DFT results

LDA gives Al3GaN4 [P3m1] a computed largest energy gap near the Fermi level of 3.509 eV and a computed gap between the highest occupied and lowest unoccupied levels of 3.509 eV. Measurements on Al0.75Ga0.25N (alloy, wurtzite, P63mc) find a band gap of 5.25 eV (film, 300 K, deep-UV photoluminescence).
DSH gives O_i⁰ in Ga5AlAs5Sb [Pm, no. 6] (24-atom host supercell) a computed largest energy gap near the Fermi level of 1.194 eV and a computed gap between the highest occupied and lowest unoccupied levels of 1.194 eV.
HSE06 gives Sn_Sc (site 3 of 4) in ordered Sc0.625In0.375N [P2/m, no. 10] (substitution level 1/10) a computed largest energy gap near the Fermi level of 1.980 eV and a computed gap between the highest occupied and lowest unoccupied levels of 0.000 eV.
HSE06 gives H_O (4-fold site) in orthorhombic LaYO3 [Pnma, no. 62] (substitution level 1/24) a computed largest energy gap near the Fermi level of 4.046 eV, a computed gap between the highest occupied and lowest unoccupied levels of 1.389 eV, a net magnetic moment of the simulation cell (spin only) of 1 Bohr magnetons and a largest atomic spin magnetic moment of 0.079 Bohr magnetons.
r2SCAN+D3(BJ)-ATM gives orthorhombic LaGaO3 [Pnma, no. 62] a computed largest energy gap near the Fermi level of 4.460 eV and a computed gap between the highest occupied and lowest unoccupied levels of 4.460 eV. When LaGaO3 (Pnma) is measured, the band gap is 4.4 eV (orthorhombic perovskite).
HSE06 gives S_i⁰ in LaSF [P63/mmc, no. 194] (24-atom host supercell) a computed largest energy gap near the Fermi level of 2.640 eV and a computed gap between the highest occupied and lowest unoccupied levels of 2.640 eV. When undoped LaSF (P4/nmm) is measured, the band gap is 2.8 eV (optical absorption edge).
r2SCAN predicts that La3AuS6 [P-1, no. 2] has a computed largest energy gap near the Fermi level of 1.141 eV and a computed gap between the highest occupied and lowest unoccupied levels of 1.141 eV.
HSE06 predicts that B_Si in CdSiN2 [I-42d, no. 122] (substitution level 1/8) has a computed largest energy gap near the Fermi level of 2.401 eV, a computed gap between the highest occupied and lowest unoccupied levels of 0.000 eV, a net magnetic moment of the simulation cell (spin only) of 1 Bohr magnetons and a largest atomic spin magnetic moment of 0.129 Bohr magnetons.
HSE06 gives V_Mg⁰ in ordered Mg0.25Zn0.75Se [P-43m, no. 215] (32-atom host supercell) a computed largest energy gap near the Fermi level of 2.389 eV and a computed gap between the highest occupied and lowest unoccupied levels of 0.000 eV.
DD-PBE0 predicts that a neutral Te-on-S antisite in SrLaAgS2Te [Cmcm] (36-atom cell) has a computed largest energy gap near the Fermi level of 2.181 eV and a computed gap between the highest occupied and lowest unoccupied levels of 2.181 eV.
DD-RSH-CAM gives Rh_Al in double perovskite Sr2AlNbO6 (substitution level 1/4) a computed largest energy gap near the Fermi level of 5.597 eV and a computed gap between the highest occupied and lowest unoccupied levels of 5.597 eV.
LDA gives Hg substituting for In (site 1 of 4) in In4Al3P6As [R3m] (1 in 12) a computed largest energy gap near the Fermi level of 0.843 eV and a computed gap between the highest occupied and lowest unoccupied levels of 0.000 eV.
r2SCAN gives Ag3SI [R3] a computed largest energy gap near the Fermi level of 0.969 eV and a computed gap between the highest occupied and lowest unoccupied levels of 0.969 eV. Measurements on Ag3SI (β, Pm-3m) find an optical gap of 1.11 eV (298 K, annealed, photoacoustic spectroscopy).
M08-SO gives InGa2AlP4 [Pmm2, no. 25] a computed largest energy gap near the Fermi level of 3.822 eV and a computed gap between the highest occupied and lowest unoccupied levels of 3.822 eV.
HSEsol gives Al_Si in Hf2TiSiO8 [I-4m2, no. 119] (substitution level 1/4) a computed largest energy gap near the Fermi level of 4.748 eV, a computed gap between the highest occupied and lowest unoccupied levels of 0.521 eV, a net magnetic moment of the simulation cell (spin only) of 1 Bohr magnetons and a largest atomic spin magnetic moment of 0.187 Bohr magnetons.
DD-PBE0+SOC gives Hf3S4Se2 [P31m, no. 157] a computed largest energy gap near the Fermi level of 1.425 eV and a computed gap between the highest occupied and lowest unoccupied levels of 1.425 eV.